Computed values

According to PBE, rock-salt CsCl (Fm3̄m, cubic) (P = 2 GPa) (remark: without LO-TO splitting) has a top optical phonon of 119 cm⁻¹. Experimentally, CsCl (Pm-3m) has a highest zone-centre phonon of 101 cm⁻¹ (film, far-infrared transmission).
At the PBEsol level, Ge3Si (R3m) shows a calculated smallest direct gap of 0.346 eV.